compound	symmetry	case	method	remark	result	experiment
MgZr2Rh	P4mm	-	DFT (PBEsol)	-	density of electronic states g(E) within roughly 0.2 eV on either side of the Fermi level 0.494 states/eV per atom; Fermi-surface average of v$_F$ 4.026 10⁵ m/s	-
trigonal CaCu$_2$AgZn$_2$	P-3m1	-	DFT (PBEsol)	-	density of electronic states g(E) within roughly 0.2 eV on either side of the Fermi level 0.379 states/eV per atom	-
cubic Ni$_3$PdIn$_4$	Im-3m	-	r2SCAN meta-GGA	doubtful	density of electronic states g(E) within roughly 0.2 eV on either side of the Fermi level 0.390 states/eV per atom	-
rhombohedral LaHfN$_2$	R-3m	-	DFT (PBEsol)	-	density of electronic states g(E) within roughly 0.2 eV on either side of the Fermi level 0.266 states/eV per atom; Fermi-surface average of v$_F$ 7.206 10⁵ m/s; polycrystalline shear modulus in the Voigt-Reuss-Hill approximation 126.7 GPa; polycrystalline Young's modulus (Hill) 313.2 GPa; elastic stiffness constant C$_{11}$ 343.3 GPa; elastic stiffness constant C$_{12}$ 88.30 GPa	-
orthorhombic Sr$_2$IrGe	Amm2	-	rev-vdW-DF2	-	density of electronic states g(E) within roughly 0.2 eV on either side of the Fermi level 0.615 states/eV per atom; Fermi-surface average of v$_F$ 3.551 10⁵ m/s	-
monoclinic ZrTiTe$_4$	C2/m	ε_[100] = +1.2%, uniaxial	mBEEF	-	density of electronic states g(E) within roughly 0.2 eV on either side of the Fermi level 0.316 states/eV per atom	-
orthorhombic Ga$_2$NSb	Pmc2$_1$	-	r2SCAN+SOC	-	density of electronic states g(E) within roughly 0.2 eV on either side of the Fermi level 0.163 states/eV per atom	-
Mg3PtPd2	P4/mmm	-	MS-PBEl	doubtful	density of electronic states g(E) within roughly 0.2 eV on either side of the Fermi level 0.208 states/eV per atom	-
hexagonal LaPtGe	P6$_3$/mmc	-	r2SCAN meta-GGA	-	density of electronic states g(E) within roughly 0.2 eV on either side of the Fermi level 0.907 states/eV per atom; direction-averaged ω$_p$ 4.398 eV; in-plane Drude plasma frequency 4.894 eV; c-axis Drude plasma frequency 3.185 eV; directionally averaged resistivity–mean free path product 11.75 10⁻¹⁶ Ω m²; ρ$_{0λ}$ within the basal plane 10.89 10⁻¹⁶ Ω m²	-
orthorhombic Fe$_2$Pt	Cmmm	-	HISS	doubtful: it relaxed to a cell whose proportions differ from the given one's by over 8%	density of electronic states g(E) within roughly 0.2 eV on either side of the Fermi level 0.339 states/eV per atom; DOS spin polarization near E$_F$ -47.53 %; maximum local spin moment 3.478 Bohr magnetons	-
TaTi2W2Mo	Amm2	-	DFT (PBEsol)	-	density of electronic states g(E) within roughly 0.2 eV on either side of the Fermi level 1.067 states/eV per atom; polycrystalline shear modulus in the Voigt-Reuss-Hill approximation 77.66 GPa; polycrystalline Young's modulus (Hill) 207.9 GPa; direction-averaged ω$_p$ 5.709 eV; directionally averaged resistivity–mean free path product 7.206 10⁻¹⁶ Ω m²; polycrystalline Poisson's ratio ν (Hill average) 0.339	-
tetragonal TiTa$_2$Ru$_5$Al$_2$	P4/mmm	-	SOGGA	-	density of electronic states g(E) within roughly 0.2 eV on either side of the Fermi level 0.352 states/eV per atom	-
tetragonal Ta$_5$W	P4/mmm	-	HSE06 hybrid DFT	-	density of electronic states g(E) within roughly 0.2 eV on either side of the Fermi level 0.901 states/eV per atom	-
trigonal HfSeTe	P3m1	-	r2SCAN+rVV10	-	density of electronic states g(E) within roughly 0.2 eV on either side of the Fermi level 0.181 states/eV per atom	-
Ag5Cu4	I4/mmm	-	HSE06 hybrid DFT	-	density of electronic states g(E) within roughly 0.2 eV on either side of the Fermi level 0.233 states/eV per atom	-
Ta2GeC	R3m	-	AM05	-	density of electronic states g(E) within roughly 0.2 eV on either side of the Fermi level 0.299 states/eV per atom; Fermi-surface average of v$_F$ 5.805 10⁵ m/s	-
tetragonal Ca$_2$ZnY	P4mm	-	r2SCAN meta-GGA	-	density of electronic states g(E) within roughly 0.2 eV on either side of the Fermi level 1.000 states/eV per atom; Fermi-surface average of v$_F$ 2.449 10⁵ m/s; direction-averaged ω$_p$ 2.819 eV; in-plane Drude plasma frequency 2.623 eV; c-axis Drude plasma frequency 3.175 eV; directionally averaged resistivity–mean free path product 20.46 10⁻¹⁶ Ω m²	-
monoclinic Zr$_2$CoSi$_2$	C2/m	-	r2SCAN+SOC	-	density of electronic states g(E) within roughly 0.2 eV on either side of the Fermi level 0.668 states/eV per atom	-
CdPbPAs	R3m	-	DFT (PBEsol)	-	density of electronic states g(E) within roughly 0.2 eV on either side of the Fermi level 0.159 states/eV per atom; Fermi-surface average of v$_F$ 4.384 10⁵ m/s; polycrystalline shear modulus in the Voigt-Reuss-Hill approximation 17.74 GPa; polycrystalline Young's modulus (Hill) 47.71 GPa; elastic stiffness constant C$_{11}$ 86.40 GPa; elastic stiffness constant C$_{12}$ 46.99 GPa	-
trigonal La$_3$SbBi$_2$	P-3m1	-	DFT-LDA	-	density of electronic states g(E) within roughly 0.2 eV on either side of the Fermi level 0.156 states/eV per atom; polycrystalline shear modulus in the Voigt-Reuss-Hill approximation 30.89 GPa; polycrystalline Young's modulus (Hill) 78.67 GPa; elastic stiffness constant C$_{11}$ 97.62 GPa; elastic stiffness constant C$_{12}$ 29.80 GPa; elastic stiffness constant C$_{13}$ 46.26 GPa	-
tetragonal TiNiCuSi$_2$	I-4m2	lattice parameters set to ZrNiCuSi$_2$ values	SG4	-	density of electronic states g(E) within roughly 0.2 eV on either side of the Fermi level 0.380 states/eV per atom	-
orthorhombic PtAu$_5$	Cmmm	-	AM05	-	density of electronic states g(E) within roughly 0.2 eV on either side of the Fermi level 0.327 states/eV per atom	-
ZnMg	R-3m	-	DFT (PBEsol)	-	density of electronic states g(E) within roughly 0.2 eV on either side of the Fermi level 0.421 states/eV per atom; direction-averaged ω$_p$ 8.740 eV; in-plane Drude plasma frequency 9.026 eV; c-axis Drude plasma frequency 8.139 eV; directionally averaged resistivity–mean free path product 8.068 10⁻¹⁶ Ω m²; ρ$_{0λ}$ within the basal plane 7.676 10⁻¹⁶ Ω m²	-
η-AuSn$_4$	Ccce	ε_[001] = -0.8%, uniaxial	LDA (VWN)	-	density of electronic states g(E) within roughly 0.2 eV on either side of the Fermi level 0.457 states/eV per atom	-
rhombohedral Pd$_3$InSnBi	R3	-	r2SCAN meta-GGA	-	density of electronic states g(E) within roughly 0.2 eV on either side of the Fermi level 0.366 states/eV per atom	-
hexagonal PdAg	P-6m2	-	vdW-DF3-opt1	-	density of electronic states g(E) within roughly 0.2 eV on either side of the Fermi level 0.477 states/eV per atom; Fermi-surface average of v$_F$ 6.697 10⁵ m/s	-
orthorhombic Ta$_3$Al$_5$	Cmmm	-	BEEF-vdW	-	density of electronic states g(E) within roughly 0.2 eV on either side of the Fermi level 0.486 states/eV per atom	-
cubic tantalum	Im-3m	ε_[001] = -1%, uniaxial	r2SCAN meta-GGA	-	density of electronic states g(E) within roughly 0.2 eV on either side of the Fermi level 1.276 states/eV per atom; Fermi-surface average of v$_F$ 6.136 10⁵ m/s; direction-averaged ω$_p$ 8.862 eV; in-plane Drude plasma frequency 8.800 eV; c-axis Drude plasma frequency 8.983 eV; directionally averaged resistivity–mean free path product 4.340 10⁻¹⁶ Ω m²	unstrained Ta (Im-3m): plasma energy 7.2 eV (295 K, Drude fit), plasma energy 6.2 eV
orthorhombic InGaNBi	Pmn2$_1$	-	HSE06 hybrid DFT	-	density of electronic states g(E) within roughly 0.2 eV on either side of the Fermi level 0.163 states/eV per atom	-
Fe2CrCSn	P4/mmm	-1.5% uniaxial strain along [001]	r2SCAN meta-GGA	-	density of electronic states g(E) within roughly 0.2 eV on either side of the Fermi level 0.648 states/eV per atom; DOS spin polarization near E$_F$ -33.02 %; maximum local spin moment 2.134 Bohr magnetons; E$_{strain}$ 2.472 meV/atom; uniaxial normal stress (compression negative) -4.133 GPa	-
hcp gallium	-	-	AM05	-	density of electronic states g(E) within roughly 0.2 eV on either side of the Fermi level 0.382 states/eV per atom; Fermi-surface average of v$_F$ 16.29 10⁵ m/s; direction-averaged ω$_p$ 12.79 eV; in-plane Drude plasma frequency 12.72 eV; c-axis Drude plasma frequency 12.92 eV; directionally averaged resistivity–mean free path product 5.183 10⁻¹⁶ Ω m²	-
tetragonal Pt$_5$Au	P4/mmm	external pressure of 5 GPa	DFT-LDA	-	density of electronic states g(E) within roughly 0.2 eV on either side of the Fermi level 1.434 states/eV per atom	-